Calculated properties

Compound & Space group & System & Theory & Remark & Result & experiment \\
\hline
Mg$_{2}$VO$_{3}$ & C2/m, No. 12 & temperature: 300 & Boltzmann equation in r2SCAN+U & without scattering by spins & directionally averaged κ$_{L}$ at 300 K (BTE, r2SCAN+U) 24.68 W/(m·K); smallest principal value of the lattice thermal conductivity tensor at 300 K from the Boltzmann transport equation with r²SCAN+U 21.84 W/(m·K); ratio of κ$_{ph}$ along the most conductive direction to that along the least conductive (300 K, Boltzmann equation, r²SCAN+U) 1.25 & - \\
Mg4VO5 & C2/m & temperature: 300, grain: 50 & Boltzmann equation in r2SCAN+U & without scattering by spins & directionally averaged κ$_{L}$ at 300 K (BTE, r2SCAN+U) 28.54 W/(m·K); smallest principal value of the lattice thermal conductivity tensor at 300 K from the Boltzmann transport equation with r²SCAN+U 21.40 W/(m·K); mean phonon thermal conductivity κ$_{ph}$ at 300 K and 50 nm grain size calculated using r2SCAN with a Hubbard U correction 14.0 W/(m·K) & - \\
Ti$_{2}$VO$_{4}$ & C2/m, No. 12 & temperature: 300, grain: 50 & Boltzmann equation in r2SCAN+U & without scattering by spins & directionally averaged κ$_{L}$ at 300 K (BTE, r2SCAN+U) 18.99 W/(m·K); smallest principal value of the lattice thermal conductivity tensor at 300 K from the Boltzmann transport equation with r²SCAN+U 13.60 W/(m·K); ratio of κ$_{ph}$ along the most conductive direction to that along the least conductive (300 K, Boltzmann equation, r²SCAN+U) 1.66; mean phonon thermal conductivity κ$_{ph}$ at 300 K and 50 nm grain size calculated using r2SCAN with a Hubbard U correction 10.0 W/(m·K) & - \\
inverse spinel nickel ferrite & P4$_{1}$22, No. 91 & temperature: 300, grain: 20 & Boltzmann equation in r2SCAN+U & without scattering by spins & directionally averaged κ$_{L}$ at 300 K (BTE, r2SCAN+U) 26.99 W/(m·K); smallest principal value of the lattice thermal conductivity tensor at 300 K from the Boltzmann transport equation with r²SCAN+U 26.32 W/(m·K); ratio of κ$_{ph}$ along the most conductive direction to that along the least conductive (300 K, Boltzmann equation, r²SCAN+U) 1.08; mean phonon thermal conductivity κ$_{ph}$ at 300 K and 20 nm grain size calculated using r2SCAN with a Hubbard U correction 5.32 W/(m·K) & NiFe2O4 (Fd-3m): thermal conductivity = 12.3 W/(m K) (polycrystal, 93.3% dense, 300 K, laser flash diffusivity) \\
FeIrBr6 & C2 & temperature: 300 & Boltzmann equation in r2SCAN+U+rVV10 & without scattering by spins & directionally averaged κ$_{L}$ at 300 K (BTE, r2SCAN+U) 2.88 W/(m·K); smallest principal value of the lattice thermal conductivity tensor at 300 K from the Boltzmann transport equation with r²SCAN+U 0.83 W/(m·K); lattice thermal conductivity anisotropy ratio κ$_{max}$/κ$_{min}$ at 300 K (dispersion-corrected r2SCAN+U) 4.78 & - \\
double perovskite Ba2NiMoO6 & Fm-3m & temperature: 300, grain: 20 & Boltzmann equation in r2SCAN+U & without scattering by spins & directionally averaged κ$_{L}$ at 300 K (BTE, r2SCAN+U) 6.56 W/(m·K); smallest principal value of the lattice thermal conductivity tensor at 300 K from the Boltzmann transport equation with r²SCAN+U 6.56 W/(m·K); ratio of κ$_{ph}$ along the most conductive direction to that along the least conductive (300 K, Boltzmann equation, r²SCAN+U) 1.00; mean phonon thermal conductivity κ$_{ph}$ at 300 K and 20 nm grain size calculated using r2SCAN with a Hubbard U correction 2.99 W/(m·K) & - \\
Cu$_{6}$CrO$_{8}$ & Fm-3m, No. 225 & temperature: 300 & Boltzmann equation in r2SCAN+U & without scattering by spins & directionally averaged κ$_{L}$ at 300 K (BTE, r2SCAN+U) 11.94 W/(m·K); smallest principal value of the lattice thermal conductivity tensor at 300 K from the Boltzmann transport equation with r²SCAN+U 11.94 W/(m·K); ratio of κ$_{ph}$ along the most conductive direction to that along the least conductive (300 K, Boltzmann equation, r²SCAN+U) 1.00 & - \\